First-principles data

| compound | space group | case | functional | remark | result | measured |
|---|---|---|---|---|---|---|
| MgZnTe2 | Pmc21 | - | HSEsol | - | computed bandgap 2.51 eV | - |
| Y3BiO4I4 | P4mm | - | r²SCAN+rVV10 | - | ΔHf -2.55 eV/atom | - |
| Al1 Li1 Se4 Si1 | I-4 | - | HSE06 | - | computed smallest direct gap 3.62 eV | - |
| Ni3In | P63/mmc | double counting: fixed, kelvin: 600 | PBEsol+DMFT at 600 K with a fixed double counting | - | relative DMFT spectral weight of the magnetic ions at the poorer gap edge (taken as 0 for no gap or a gap set by a wide band) 0.0 % | - |
| dicobalt nitride | Fd-3m | - | r²SCAN | - | maximum on-site magnetic moment 1.10 μB; magnetization 0.00 T; abs(P(EF)) 0.0 %; E(lowest non-FM order) − E(FM) -87 meV per magnetic atom | - |
| Au1 K3 S2 | Ibam | - | r²SCAN+rVV10 | - | mass per unit volume 3.42 g/cc; decomposition energy ΔEd (compound minus competing phases) 67 meV atom⁻¹; cohesive energy per atom 3.17 eV/atom | - |
| Br4 I2 Mo1 Sc1 | Pmma | - | r²SCAN+U+rVV10 | - | net magnetization 0.00 μB/atom | - |
| Cu1 Ni4 P3 Y1 | Cmcm | - | r²SCAN | - | computed bandgap 0.00 eV | - |
| Tl4MnS3 | P3m1 | - | r²SCAN, by a search for non-collinear orders | - | net magnetisation with non-collinear spins allowed 0.00 μB per formula unit | - |
| Dy4Ni2InGe4 | C2/m | - | r²SCAN | - | mean atomic volume 19.6 Å³/atom | volume = 19.69 Å³/atom (293 K, diffraction) |
| Co3 Cr1 I8 | C2/c | - | r²SCAN+U+rVV10 | - | mass per unit volume 5.42 g/cc; decomposition energy ΔEd (compound minus competing phases) 21 meV atom⁻¹ | - |
| Se4 V5 | I4/m | no spin | r²SCAN | - | computed bandgap 0.00 eV | - |
| Be2 Mg1 Se4 Zn1 | Pm | - | r²SCANh | - | computed bandgap 3.63 eV | - |
| Cs2 F2 O2 Sn1 | I4/mmm | - | r²SCAN | - | computed smallest direct gap 2.36 eV | - |
| Cu1 K1 Te1 | P6_3/mmc | - | HSE06 | - | computed smallest direct gap 1.58 eV | - |
| B3 Co6 Pr1 | R32 | - | PBE | 4f moments left out | maximum on-site magnetic moment 0.45 μB; magnetization 0.13 T; abs(P(EF)) 28 %; E(lowest non-FM order) − E(FM) 0.0 meV per magnetic atom | - |